First-principles data

We ran r2SCAN on hexagonal Tc₂N (P6₃/mmc, No. 194) and found that its formation energy is -0.21 eV atom⁻¹.
When tetragonal BaNb₇O₉ (P4/mmm, No. 123) is calculated with r2SCAN, the formation energy is -2.52 eV atom⁻¹.
When tetragonal HfMoN (P4/nmm, No. 129) is calculated with r2SCAN, the formation energy is -1.28 eV atom⁻¹.
We ran r2SCAN on rhombohedral Sc₃Ti₅N₈ (R-3m, No. 166) and found that its formation energy is -2.03 eV atom⁻¹.
When triclinic Sr₃CuZr₄(AsO₄)₈ (P1, No. 1) is calculated with PBEsol, the formation energy is -2.06 eV atom⁻¹.
We ran r2SCAN on tetragonal AgCuZnSnTe₄ (I-4, No. 82) (non-spin-polarized) and found that its formation energy is -0.28 eV atom⁻¹.
Experimentally, PbBr2 (Pnma) has a formation enthalpy of -277.4 kJ/mol (298 K). We ran r²SCAN+rVV10 on cotunnite-type PbBr2 (Pnma) and found that its formation energy is -1.06 eV atom⁻¹.
We ran r2SCAN on Sr3Nb2O7 (Cmcm) and found that its formation energy is -3.08 eV atom⁻¹.
When Ba5Rh2 (C2/c) is calculated with r2SCAN, the formation energy is -0.18 eV atom⁻¹.
When orthorhombic indium antimonate (InSbO₄) (Cmmm, No. 65) is calculated with HSE06+D3, the formation energy is -1.59 eV atom⁻¹.
When Ta14AuS2 (R-3) is calculated with r2SCAN, the formation energy is -0.29 eV atom⁻¹.
When tetragonal Ba₂HfO₄ (I4/mmm, No. 139) is calculated with r²SCAN+rVV10, the formation energy is -3.49 eV atom⁻¹.
In experiments on ScAl3 (L12 ordered cubic, Pm-3m), the formation enthalpy is -174 kJ/mol (300 K). When rhombohedral scandium trialuminide (ScAl₃) (R-3m, No. 166) is calculated with r2SCAN, the formation energy is -0.46 eV atom⁻¹.
When LiSnP (R-3m) is calculated with r²SCAN+rVV10, the formation energy is -0.41 eV atom⁻¹.
When HoIrSi (Pnma) is calculated with r2SCAN, the formation energy is -1.18 eV atom⁻¹.
When Rb4TlBi(IO3)10 (C2) is calculated with r2SCAN, the formation energy is -0.69 eV atom⁻¹.
When trigonal Ti₃CN₂ (P-3m1, No. 164) is calculated with r2SCAN, the formation energy is -1.65 eV atom⁻¹.
When trigonal Si₃Te₂S (P-3m1, No. 164) is calculated with r²SCAN+rVV10, the formation energy is 0.23 eV atom⁻¹.
As measured, Sb2O3 (Fd-3m) has a formation enthalpy of -721 kJ/mol (β, cubic). We ran HSE06 on senarmontite (antimony sesquioxide) and found that its formation energy is -1.28 eV atom⁻¹.
When cubic stannic selenite (Sn(SeO₃)₂) (Pa-3, No. 205) (non-spin-polarized) is calculated with r2SCAN, the formation energy is -1.14 eV atom⁻¹.
When triclinic Sr₇Cu₁₆VSi₈Se₃₂ (P1, No. 1) is calculated with r²SCANh, the formation energy is -0.85 eV atom⁻¹.
When hexagonal Y₃MgN₂ (P6₃/mmc, No. 194) is calculated with r2SCAN, the formation energy is -1.28 eV atom⁻¹.
We ran LDA on orthorhombic Zr₃InN (Cmcm, No. 63) and found that its formation energy is -1.12 eV atom⁻¹.
We ran r2SCAN on tetragonal ordered Cd₀.₂₅Zn₀.₇₅Se (I-42m, No. 121) and found that its formation energy is -0.82 eV atom⁻¹.
When orthorhombic Th₂Zr₃Ge₄ (Pnma, No. 62) is calculated with r2SCAN, the formation energy is -0.94 eV atom⁻¹.
When rhombohedral Ba₂₄Sr₇PrO₃₂ (R3m, No. 160) is calculated with r2SCAN, the formation energy is -2.78 eV atom⁻¹.
We ran r2SCAN on Y2Co3Si (R-3m) and found that its formation energy is -0.30 eV atom⁻¹.
We ran PBEsol on Ta3V7Si6 (P-62m) and found that its formation energy is -0.63 eV atom⁻¹.
We ran r2SCAN on triclinic SrAs₂S₄ (P1, No. 1) and found that its formation energy is -0.79 eV atom⁻¹.
We ran r2SCAN on orthorhombic CaAgIn₄ (Cmcm, No. 63) and found that its formation energy is -0.31 eV atom⁻¹.
We ran r2SCAN on rhombohedral GdBrF₂ (R-3m, No. 166) and found that its formation energy is -3.66 eV atom⁻¹.
We ran r²SCAN+rVV10 on orthorhombic Gd₂Ni₂Sn (Immm, No. 71) and found that its formation energy is -0.57 eV atom⁻¹.